Mo2S3Te (space group P3m1), -0.75% uniaxial strain along [0001] by LDA => V/N 18 A^3/atom
Pb4P (space group I4/mmm, No. 139) by PBEsol => V/N 27 A^3/atom
Li2CrO4 (space group Cmcm, No. 63) by PBEsol => V/N 11 A^3/atom; vs measured: Li2CrO4 (R-3): volume = 12.68 Å³/atom (diffraction)
Sr2CoVO6 (space group P4/mmm, No. 123), at 4 GPa by MACE-MPA-0 (machine-learned potential) => V/N 12 A^3/atom
AgCu2Sn (space group Amm2, No. 38), (100) plane strained biaxially by +0.75% by PET-MAD-S 1.6 (machine-learned potential) => V/N 16 A^3/atom
Mg2SiO4 (space group P-3m1), started as C2/m by PBEsol => V/N 11 A^3/atom; vs measured: Mg2SiO4 (Pnma): volume = 10.34 Å³/atom (diffraction)
Pd5InAs (space group P4/mmm, No. 123), (001) plane strained biaxially by +3% by PBEsol => V/N 16 A^3/atom
WAs (space group P63mc) by rev-vdW-DF2 => V/N 17 A^3/atom